Computed values

formula & space group & system & theory & remark & formation energy per atom [eV per atom] & experiment \\
\hline
trigonal HfWC & P31m & - & GGA-PBEsol & - & -0.46 & - \\
TlCrO2Cl2 & Pmm2 & sheet, 1 layer & r²SCAN+rVV10 & - & -1.37 & - \\
monoclinic CuCdAlS$_3$ & Cm & - & PET-OMAD-S (machine-learned potential) & - & -0.75 & - \\
Ni$_{2}$Cu$_{2}$ScLa & P$\bar{3}$m1 & - & GGA-PBEsol & - & -0.26 & - \\
Tl3AgH4 & Imm2 & - & WC & - & 0.29 & - \\
monoclinic Co$_3$NiSe$_7$S & Cm & - & r²SCAN+rVV10 & - & -0.35 & - \\
Nb5Ir4Pd & P4/mmm & - & PET-OMAD-S (machine-learned potential) & - & -0.48 & - \\
trirutile-type Li$_2$GeF$_6$ & - & - & r²SCAN & - & -2.97 & - \\
Mg2LaCo9 & R-3m & - & HSE & doubtful: it includes the strain energy of another functional's geometry & 0.02 & - \\
hexagonal Zr$_3$PtCu$_2$Al$_3$ & P$\bar{6}$2m & - & HSE & doubtful: it includes the strain energy of another functional's geometry & -0.72 & - \\
ErPt & Pnma & - & r²SCAN & doubtful: it includes the strain energy of another functional's geometry & -1.54 & formation enthalpy -237 kJ/mol (powder, direct synthesis calorimetry) \\
Au2AgZn & P4/mmm & - & r²SCAN+D3(BJ) & - & -0.16 & - \\
monoclinic HfZrS$_3$Se & C2/m & - & rVV10 & - & -1.60 & - \\
tetragonal HfTaFe$_2$Ga$_{10}$ & I4/mmm & - & rSCAN & doubtful: it includes the strain energy of another functional's geometry & -0.16 & - \\
tetragonal Na$_2$AgPO$_4$ & I$\bar{4}$2m & - & GGA-PBEsol & - & -1.85 & - \\
orthorhombic Ir$_2$AgPt$_3$Ni$_2$Al$_8$ & Amm2 & - & r²SCAN & - & -0.78 & - \\
trigonal TiNbMn$_4$ & P$\bar{3}$m1 & - & AM05 & doubtful: it includes the strain energy of another functional's geometry & -0.26 & - \\
tetragonal Zr$_5$TiTa$_2$N$_2$ & I4/mmm & - & SevenNet-l3i5 (machine-learned potential) & - & -0.56 & - \\
tetragonal Zr$_2$Sn & I4/mcm & - & optB88-vdW & doubtful: it includes the strain energy of another functional's geometry & -0.38 & - \\
cubic Co$_2$ZnSi & Fm$\bar{3}$m & - & r²SCAN+rVV10 & doubtful: it includes the strain energy of another functional's geometry & -0.26 & - \\
trigonal HfSn$_4$S$_2$Se$_8$ & P3m1 & - & HSE06+D3(BJ) & doubtful: it includes the strain energy of another functional's geometry & -0.68 & - \\
monoclinic InAl$_3$As$_2$Sb$_2$ & Cm & - & HSE & - & -0.37 & - \\
tetragonal TaNb$_3$W$_4$ & I4mm & - & MS0 & - & -0.06 & - \\
ScOsGe & P-62m & - & mBEEF & doubtful: it includes the strain energy of another functional's geometry & -0.66 & - \\
monoclinic Ta$_2$WMo$_6$ & C2/m & - & r²SCAN+SOC & doubtful: it includes the strain energy of another functional's geometry & -0.10 & - \\
Zr3Ti3Sn2Si & P-62m & - & vdW-DF3-opt1 & - & -0.66 & - \\
triclinic Cd$_3$Hg$_5$O$_8$ & P1 & - & N12 & doubtful: it includes the strain energy of another functional's geometry & -0.51 & - \\
monoclinic TaTiVSnS$_8$ & P2/m & - & BEEF-vdW & - & -0.89 & - \\
orthorhombic Hf$_4$NbMoN$_6$ & Amm2 & - & mBEEF & doubtful: it includes the strain energy of another functional's geometry & -1.45 & - \\
tetragonal NiCuTe & P4/nmm & - & r²SCAN & - & -0.05 & - \\
HgO & P3221 & - & HSE & doubtful: it includes the strain energy of another functional's geometry & -0.26 & formation enthalpy -90.5 kJ/mol (yellow, hexagonal) \\
tetragonal Zr$_2$ScFe$_2$Cu & I4mm & - & GGA-PBEsol & - & -0.21 & - \\